Simulation summary

## monoclinic manganese tin fluoride MnSn2F6 (P2_1/c)
r2SCAN+U results
maximum local moment m_max: 4.27 Bohr magnetons
magnetisation μ_0M: 0.00 T
energy change from FM to the most stable non-FM ordering: -1 meV per magnetic atom

## NiMnF4 (P21/c)
r2SCAN+U results
maximum local moment m_max: 4.25 Bohr magnetons
magnetisation μ_0M: 0.53 T
energy change from FM to the most stable non-FM ordering: -17 meV per magnetic atom

## YAuGe (P-6m2)
r²SCAN results
computed E_gap: 0.00 eV
measured: YAuGe (P63mc): band gap 0 eV (a metal, no gap)

## cubic Sc3SiC (Pm-3m)
r²SCAN results
computed E_gap: 0.00 eV

## 3R-CuFeO2
r2SCAN+U results
density: 5.50 g/cm3
energy relative to the most stable decomposition products: 8 meV/atom
measured: density 5.41 g/cm³ (delafossite)

## orthorhombic ZrSeCl2 (Pnma)
r²SCAN results
cell volume per atom: 29.3 A^3/atom

## monoclinic lithium osmium oxide Li3OsO4 (P2_1/c)
a test of r2SCAN's magnetic order (no splitting calculated) results
average altermagnetic splitting ⟨ΔE⟩ from HSE06: 0.000 eV

## VMo2P3 (P63/mmc)
r²SCAN results
density: 6.62 g/cm3
energy relative to the most stable decomposition products: -1 meV/atom
cohesive energy: 5.13 eV per atom
DOS at E_F: 0.43 per eV per atom

## rhombohedral Mg4P2Te (R-3m)
HSE06 results
computed E_gap: 1.71 eV

## orthorhombic cesium oxide Cs2O (Pbcn)
HSE06 results
computed E_gap: 2.62 eV
measured: Cs2O (R-3m): optical gap 1.65 eV (an indirect edge, at 4.2 K, by optical absorption)

## orthorhombic Al2SiO4F2 (Fdd2)
r²SCAN results
density: 3.47 g/cm3
energy relative to the most stable decomposition products: 52 meV/atom
cohesive energy: 6.15 eV per atom
measured: Al2SiO4F2 (topaz, Pnma): density 3.56 g/cm³

## tetragonal barium mercury chromium fluoride BaHgCrF4 (P4/nmm)
r2SCAN+U results
maximum local moment m_max: 2.95 Bohr magnetons
magnetisation μ_0M: 0.00 T
energy change from FM to the most stable non-FM ordering: -3 meV per magnetic atom

## tetragonal barium manganese nitride BaMn2N2 (I4/mmm), transition: Néel
PBE force theorem results
Curie–Weiss temperature from the magnetic force theorem: -3321 K
spin-wave bandwidth (magnetic force theorem): 325 meV
force-theorem magnon velocity: 77.5 km/s

## trigonal barium dysprosium gallium oxide Ba9Dy4Ga2O18 (P-3)
HSE06 results
cell volume per atom: 16.6 A^3/atom

## triclinic C6Cl6 (P-1)
r2SCAN+rVV10 results
cell volume per atom: 18.0 A^3/atom

## hexagonal intermetallic SmRhSn (P-62m)
r²SCAN results
cell volume per atom: 21.7 A^3/atom

## tetragonal barium strontium iodide BaSrI4 (P4/mmm)
r2SCAN+rVV10 results
density: 4.56 g/cm3
cohesive energy: 3.64 eV per atom

## Cs3MoO3 (R-3)
r²SCAN results
total magnetic moment per atom: 0.00 μB per atom

## tetragonal potassium copper oxide KCuO (I4/mmm)
PBE results
energy relative to the most stable decomposition products: -60 meV/atom

## orthorhombic chromium tantalum tungsten oxide Cr2TaWO8 (Imm2)
HSE06 results
computed minimum direct band gap: 1.67 eV

## monoclinic magnesium manganese chromium oxide Mg2Mn2CrO8 (Cm)
r2SCAN+U results
remark: the magnetic order is undecided
maximum local moment m_max: 2.66 Bohr magnetons
magnetisation μ_0M: 0.66 T
energy change from FM to the most stable non-FM ordering: 1 meV per magnetic atom

## trigonal potassium lanthanum sulfide KLaS2 (P3m1)
PBE results
cell volume per atom: 29.7 A^3/atom
measured: KLaS2 (R-3m): volume 28.79 Å³/atom (300 K, diffraction)

## tetragonal sodium copper selenide NaCuSe (P4/nmm)
r²SCAN results
density: 4.90 g/cm3
energy relative to the most stable decomposition products: 41 meV/atom
cohesive energy: 3.22 eV per atom

## antiperovskite Mn3InN (Pm-3m), double counting: fixed, kelvin: 600
PBEsol+DMFT at 600 K with a fixed double counting, paramagnetic results
paramagnetic DMFT band gap: 0.0 eV
maximum persistent local moment μ_loc (one Cartesian component, paramagnetic DMFT): 3.2 Bohr magnetons
maximum root-mean-square z component of the instantaneous local moment in DMFT: 3.43 Bohr magnetons

## HoCu3Fe4O12 (Im-3)
r2SCAN+U results
remark: 4f moments left out
maximum local moment m_max: 3.90 Bohr magnetons
magnetisation μ_0M: 0.00 T
energy change from FM to the most stable non-FM ordering: -201 meV per magnetic atom

## hexagonal LiIO3
evGW0 from r2SCAN results
minimum direct band gap (evGW0): 6.69 eV

## trigonal tungsten molybdenum oxide WMo2O6 (P-31m)
r²SCAN results
density: 8.05 g/cm3
energy relative to the most stable decomposition products: 11 meV/atom
cohesive energy: 6.13 eV per atom

## monoclinic potassium iron arsenide KFeAs2 (P2_1/m)
PBE results
ΔH_f: -0.28 eV per atom

## tetragonal sodium cobalt fluoride Na2CoF6 (P4_2/mnm)
PBE+U results
density: 2.95 g/cm3

## trigonal K3Nb3O6(BO3)2 (P31m)
r²SCAN results
computed minimum direct band gap: 2.94 eV

## WMoO6 (Pmc21)
r2SCAN+rVV10 results
total magnetic moment per atom: 0.00 μB per atom

## cubic rubidium magnesium beryllium fluoride Rb2MgBeF6 (Fm-3m)
PBE results
density: 4.18 g/cm3
energy relative to the most stable decomposition products: 223 meV/atom
cohesive energy: 4.35 eV per atom